DFT results

Task: estimate the r²SCAN result for Ga1 In1 O3 (R3c) (-0.75% biaxial strain parallel to (0001)).
Answer: elastic strain energy 1.655 meV/atom and average in-plane normal stress (+ tensile, − compressive) -3.238 GPa

Q: What does PBEsol+SOC give for Al1 Mn2 Mo1 (Fm-3m) (remark: doubtful)?
A: The density of states within about 0.2 eV of the Fermi energy is 1.477 states/eV per atom, the largest on-site spin moment is 2.522 Bohr magnetons and the maximum absolute local orbital moment is 0.027 Bohr magnetons.

Q: What does r²SCAN give for Cu2 Mg1 Y1 (Fm-3m) (lattice fixed to that of MgScCu<sub>2</sub>)?
A: The mean nearest-neighbour distance is 2.750 Å and the average of the 8 shortest interatomic distances from the Y site is 2.750 Å.

Task: estimate the PET-OMAD-S (machine-learned potential) result for Mg1 Na2 Te4 Ti1 (P2/m).
Answer: V/N 27.0 A^3/atom

Task: estimate the HSE result for Au1 Mg1 Zn1 (Imma).
Answer: density of states within about 0.2 eV of the Fermi energy 0.224 states/eV per atom

Q: What does GAM give for Be2 S1 Te1 (I-42d) ((001)-plane biaxial strain: +3.6%, cell clamped out of plane) (remark: without LO-TO splitting)?
A: The ω<sub>max</sub>(Γ) is 524 cm⁻¹.

Q: What does LDA give for In3 Zn2 (P-3m1)?
A: The density of states within about 0.2 eV of the Fermi energy is 0.382 states/eV per atom.

Q: What does BEEF-vdW give for Ir1 Ni1 W2 (Pmm2) (uniaxial [100] strain of -1.5%)?
A: The density of states within about 0.2 eV of the Fermi energy is 0.682 states/eV per atom, the average Fermi velocity is 4.135 10⁵ m/s, the elastic strain energy is 4.807 meV/atom and the stress along the uniaxial loading direction (positive for tension) is -6.979 GPa.

Task: estimate the r²SCAN result for Pb5 Sr1 Te6 (C2/m) (1.5 GPa) (remark: without LO-TO splitting).
Answer: ω<sub>max</sub>(Γ) 132 cm⁻¹

Task: estimate the HSE06+D3 result for nitrogen(IV) oxide (Im-3) (1 GPa).
Answer: calculated band-gap energy 4.55 eV

Q: What does MACE-MPA-0 (machine-learned potential) give for Sr2IrCd (Cm) (+0.75% biaxial strain in the (001) plane)?
A: The V/N is 36.8 A^3/atom.

Task: estimate the PBEsol+D3(BJ) result for beta-elemental tin (I4<sub>1</sub>/amd) (+1% biaxial strain parallel to (110)).
Answer: V/N 26.1 A^3/atom
When unstrained Sn (I41/amd) is measured, the volume is 27.05 Å³/atom (diffraction).

Q: What does LDA give for Ge1 Hf1 O8 Si2 (Cmmm)?
A: The E<sub>form</sub> is -2.86 eV per atom.

Task: estimate the r2SCAN+D3(BJ)-ATM result for Mg1 N1 O1 Sc1 (Pmma).
Answer: effective mass of electrons 0.73 m0

Task: estimate the GGA-PBEsol result for Al1 As2 B3 P2 (P3m1).
Answer: V/N 14.4 A^3/atom

Q: What does r²SCAN give for Ge1 Si1 Ti1 (Cmmm)?
A: The V/N is 15.1 A^3/atom.